Crystal & Space group & System & Theory & Result & experiment \\
\hline
ordered PbS0.25Se0.25Te0.5 & Cm & (010) slab, film 6.6 angstroms in thickness & HSE06 & calculated minimum direct energy gap 1.107 eV & - \\
Mg$_6$SSe$_5$ & C2/m & (010) surface plane, thickness t = 11.5 Å & r2SCAN & calculated minimum direct energy gap 1.834 eV & - \\
BiSbS3 & C2/m & sheet, 2 layers & N12-SX & calculated minimum direct energy gap 1.891 eV & - \\
TlPbBr$_3$ (thallium lead bromide) & Cmcm & (100) surface plane, thickness t = 8.7 Å & r2SCAN & calculated minimum direct energy gap 3.283 eV & - \\
CdAg$_2$SiS$_2$Se$_2$ & Fmm2 & (110) surface plane, thickness t = 11.3 Å & PBEsol & calculated minimum direct energy gap 1.246 eV & - \\
Al$_2$BP$_3$ & Imm2 & (100) surface plane, thickness t = 9.0 Å & HSE06 & calculated minimum direct energy gap 1.780 eV & - \\
cubic BAs & F-43m & (110) surface, 16.9 Å film & LDA & calculated minimum direct energy gap 1.445 eV & bulk BAs (zinc blende, F-43m): smallest direct gap 4.12 eV (300 K, spectroscopic ellipsometry) \\
NaCdAs (sodium cadmium arsenide) & Pnma & - & HSE06 & calculated minimum direct energy gap 0.262 eV & - \\
BaScAuTe$_3$ (barium scandium gold telluride) & P2$_1$/m & (010) surface plane, thickness t = 13.0 Å & HSEsol & calculated minimum direct energy gap 1.638 eV & - \\
GeSi$_5$ & Pmn2$_1$ & - & HSE06 & calculated minimum direct energy gap 1.180 eV & - \\
LuNbO$_4$ (lutetium niobium oxide) & C2/m & (001) surface plane, thickness t = 6.7 Å & HSE06 & calculated minimum direct energy gap 5.503 eV & - \\
Cs$_2$PdH$_2$ (cesium palladium hydride) & Pnnm & (001) surface plane, thickness t = 13.6 Å & HSE06 & calculated minimum direct energy gap 2.312 eV & - \\
Ge$_2$SeTe & R3m & - & GW (G0W0@r2SCAN) & calculated minimum direct energy gap 0.731 eV & - \\
ScBi$_3$Se$_6$ (scandium bismuth selenide) & P2$_1$/m & (010) surface plane, thickness t = 6.0 Å & r2SCAN & calculated minimum direct energy gap 1.180 eV & - \\
ZnMgSSe & P6$_3$mc & (10$\bar{1}$0) surface plane, thickness t = 6.9 Å & r2SCAN & calculated minimum direct energy gap 2.932 eV & - \\
InSbSSe$_2$ & P3m1 & freestanding sheet, 2L & HSE06+D3(BJ) & calculated minimum direct energy gap 1.071 eV; directionally averaged hole effective mass (harmonic mean) 0.435 m0 & - \\